crystal  symmetry  method  volume [Å³ per atom]  expt.
NaBiNb4O4F16  C2  r²SCANh  14.9  -
InS  P2/m  r²SCAN  24.9  InS (Pnnm): volume = 23.29 Å³/atom (diffraction)
Sr2NiZn2As3  P6_3/mmc  r²SCAN  22.0  -
FeRh2O4  I4_1/amd  r²SCAN+U  11.3  -
Ti6Ru6AsP5  Imm2  r²SCAN  13.9  -
CuAu3Ga3AlTe8  P-4  r²SCAN  29.4  -
Tl2In2(PO4)2(SO4)  P212121  HSE06  14.3  -
In2SnO5  Cmcm  HSE06  14.1  -
Rh4NbV3O16  P1  r²SCAN+U  10.5  -
Sr2CdO3  P-3m1  r²SCAN  15.6  -
Na6MgCl8  Fm-3m  r²SCAN  23.1  -
Li6Mg2SnSe6  R-3  r²SCAN  19.9  -